CsClO3 (R3m): theory against experiment

### Density
| source | value | notes |
|---|---|---|
| lab | 3.57 g/cm³ | hexagonal, 298 K |
| HSE06 | 3.43 g/cm³ | calculated |
| r2SCAN+rVV10 | 3.85 g/cm³ | calculated |
| PBEsol | 3.726 g/cm³ | calculated |
| PBE | 3.334 g/cm³ | calculated |
| r2SCAN0 | 3.71 g/cm³ | calculated |
| r2SCAN | 3.66 g/cm³ | calculated |

### Formation energy
| source | value | notes |
|---|---|---|
| lab | -98.4 kcal/mol, or -0.853 eV/atom | formation enthalpy, 298 K |
| lab | -395.8 kJ/mol, or -0.8204 eV/atom | formation enthalpy, single crystal, 298 K |
| AM05 | -0.894 eV/atom | calculated |
| r2SCAN+rVV10 | -0.903 eV/atom | calculated |
| MS2 | -0.684 eV/atom | calculated |
| SCAN | -0.904 eV/atom | calculated |
| SevenNet-0 (machine-learned potential) | -0.798 eV/atom | calculated |
| PBE+D3(BJ) | -0.828 eV/atom | calculated |
| MACE-MPA-0 (machine-learned potential) | -0.942 eV/atom | calculated |
| MACE-MPA-0+D3(BJ) (machine-learned potential) | -1.04 eV/atom | calculated |
| PBE+D3 | -0.976 eV/atom | calculated |
| the RPA on formation and cohesion (on PBEsol's orbitals) | -0.75 eV/atom | calculated |
| PBEsol | -0.872 eV/atom | calculated |
| HSE06 | -0.7 eV/atom | calculated |
| r2SCAN | -0.826 eV/atom | calculated |
| r2SCAN0 | -0.77 eV/atom | calculated |

### Volume
| source | value | notes |
|---|---|---|
| lab | 19.67 Å³/atom | 298 K, diffraction |
| r2SCAN | 19.62 Å³/atom | calculated |
| PBE+D3 | 19.17 Å³/atom | calculated |
| r2SCAN+rVV10 | 18.66 Å³/atom | calculated |
| r2SCAN+D4 | 19.21 Å³/atom | calculated |
| LDA | 17.31 Å³/atom | calculated |
| SCAN | 19.04 Å³/atom | calculated |
| PET-OMat-S (machine-learned potential) | 21.45 Å³/atom | calculated |
| SevenNet-0 (machine-learned potential) | 21.37 Å³/atom | calculated |
| PBE | 21.55 Å³/atom | calculated |
| HSE06 | 20.65 Å³/atom | calculated |
| PBE+D3(BJ) | 20.17 Å³/atom | calculated |
| MACE-MPA-0+D3(BJ) (machine-learned potential) | 20.44 Å³/atom | calculated |
| PBEsol | 19.29 Å³/atom | calculated |
| WC | 18.75 Å³/atom | calculated |